DFT results

crystal  symmetry  case  theory  cell volume per atom [A^3/atom]  measured
N-Nb2O5  -  -  r2SCAN  14.1  Nb2O5 (C2/c): volume = 11.91 Å³/atom (diffraction)
Pb4MgSe3Te2  R-3m  -  r2SCAN+rVV10  29.2  -
Mg5Zr4  I4/mmm  -1% biaxial strain in the (110) plane  HSE06  22.5  -
orthorhombic SrCuO2  -  -  WC  14.2  -
SiCl4  No. 217  -  rev-vdW-DF2  32.1  -
MnAl  Pm-3m  +0.8% biaxial strain in the (001) plane  LDA  12.0  -
litharge (PbO)  -  +2% [100] uniaxial strain  LDA  19.0  unstrained PbO (P4/nmm): volume = 19.64 Å³/atom (diffraction)
Ta5Fe  No. 65  -  r2SCAN  16.9  -
MgCdHg2Te4  No. 121  -  LDA  33.1  -
PdCoO2 delafossite  -  +2% [0001] uniaxial strain  PBEsol  10.1  -
MgLaLuO4  Aem2  at 6 GPa  r2SCAN  12.3  -
S  P21/c  -2.4% biaxial strain in the (100) plane  r2SCAN+D3(BJ)  23.8  unstrained S (P21/c): volume = 24.30 Å³/atom (diffraction)
Cu7Sn  No. 225  -  PBEsol  12.7  -
BaAgF6  No. 166  -  PET-MAD-S 1.6 (machine-learned potential)  14.7  -
In2Al4P5Sb  No. 156  ε_biax = +0.5% in the (10-10) plane  HSE06  23.7  -
L10 NiPt  -  ε_biax = +1.2% in the (100) plane  PBEsol  13.0  -